formula & symmetry & system & functional & remark & result & measured \\
\hline
TiGaO3 & R3c, No. 161 & - & AM05 & - & average DOS within approximately ±0.4 eV of the Fermi level 0.530 states/eV per atom; spin polarization P close to the Fermi level 88.47 %; maximum local spin moment 0.850 μB & - \\
BiSbSe2Te & C2/m & sheet, 2 layers & PBEsol+D3 & - & CBM depth below vacuum 4.6 eV & - \\
ordered Mg0.25Zn0.75O & P3m1, No. 156 & (11-20) face, film thickness 8.1 Å & PBE+D3(BJ) & - & ionisation energy 5.8 eV & - \\
FeAl & Pm-3m & (110) surface, 4.1 Å film & DFT-LDA & - & average DOS within approximately ±0.2 eV of the Fermi level 0.917 states/eV per atom; spin polarization P close to the Fermi level -52.98 %; maximum local spin moment 2.428 μB & - \\
Zn2PI & P3m1, No. 156 & (11-20) face, film thickness 6.1 Å & GGA-PBEsol & - & nearest-neighbor distance averaged over all atoms 2.357 Å; film thickness t from the outermost nuclear positions 4.440 Å; shortest interatomic distance 2.227 Å & - \\
SnGe2 & P3m1, No. 156 & neutral H at an interstitial site (H_i), 24-atom supercell & TPSS & doubtful & average DOS within approximately ±0.4 eV of the Fermi level 0.141 states/eV per atom & - \\
TaIrS4 & Pmn21 & sheet, 1 layer & PBE0@PBE & - & CBM depth below vacuum 4.7 eV & - \\
CuAu-ordered InGaSb2 & P-4m2 & - & GGA-PBEsol & - & excess enthalpy over a mechanical mixture of F-43m InSb and F-43m GaSb 15.06 meV per atom & - \\
B1 HfN & - & - & PW91 & - & average DOS within approximately ±0.4 eV of the Fermi level 0.300 states/eV per atom & - \\
CaSO4 & Pmn2_1, No. 31 & neutral Ca monovacancy (V_Ca), 24-atom supercell & PBE+D3(BJ) & - & M_tot per cell 2 μB; maximum local spin moment 0.291 μB & - \\
ordered Sn0.5Ge0.5O2 & Pmn2_1, No. 31 & neutral O monovacancy (V_O) (next to 2 Ge and 1 Sn), 24-atom supercell & GGA-PBEsol & - & average nearest-neighbor outward relaxation at the defect site -0.123 Å; displacement d_max of the most displaced host atom 0.513 Å & - \\
ZnCdBi4O12 & Pm, No. 6 & - & MACE-MPA-0+D3(BJ) (machine-learned potential) & - & polycrystalline shear modulus in the Voigt-Reuss-Hill approximation 39.03 GPa; Young's modulus E in the Hill approximation 102.1 GPa; max. Γ phonon freq. (computed cell) 662.4 cm-1; excess enthalpy over a mechanical mixture of Pmn21 ZnBi2O6 and Pmn21 CdBi2O6 4.425 meV per atom; Poisson's ratio (Voigt–Reuss–Hill average) 0.308; polycrystalline longitudinal elastic wave velocity vl 4.227 km s⁻¹ & - \\
In3NPAs & P3m1 & O substituting for N, 25% O & r²SCAN & - & length of lattice vector a 4.113 Å; c-axis length 9.836 Å; mean distance between the dopant and its 4 nearest neighbours 2.540 Å; relative change in volume per atom 2.927 % & - \\
MnP-type NiSi & Pnma & - & GGA-PBE & - & average volume per atom 12 Å³/atom & volume 12.15 Å³/atom (diffraction) \\
MgGeO3 & C2/m, No. 12 & - & DFT-LDA & - & electron band mass 0.28 m₀ & - \\
LiHg3 & P63/mmc & (0001) surface, 9.4 Å film & rev-vdW-DF2 & doubtful: it includes the strain energy of another functional's geometry & specific surface energy 0.5 J m-2 & - \\
alpha-AlF3 & - & neutral Al monovacancy (V_Al), supercell of 32 atoms, under fluorine-rich conditions & SevenNet-l3i5+D3(BJ) (machine-learned potential) & - & formation energy 3.2 eV & - \\
In2AlAs3 & I-4m2, No. 119 & (100) face, film thickness 10.5 Å & HSE06@PBE & - & computed direct band gap 1.482 eV & - \\
C54 TiSi2 & - & (100) face, film thickness 4.8 Å & GGA-PBEsol & - & E_vac − EF 4.0 eV & TiSi2 (Fddd): work function 3.95 eV \\
defect stannite ZnIn2Se4 & I-42m & (101) surface, 15.3 Å film & r²SCAN & - & CBM depth below vacuum 4.7 eV & - \\
ordered Hf0.25Zr0.75C & Pm-3m, No. 221 & - & PW91 & - & average DOS within approximately ±0.4 eV of the Fermi level 0.152 states/eV per atom & - \\
Na2Be2O3 & P2_1/c, No. 14 & (001) face, film thickness 4.9 Å & r²SCAN & - & ionisation energy 4.9 eV & - \\
Ca2SbCl & P3m1 & (11-20) surface, 6.9 Å film & GGA-PBE & doubtful: it includes the strain energy of another functional's geometry & specific surface energy 0.5 J m-2 & - \\
In2Te5 & Cmc21 & sheet, 2 layers & rev-vdW-DF2 & - & ionisation energy 5.1 eV & - \\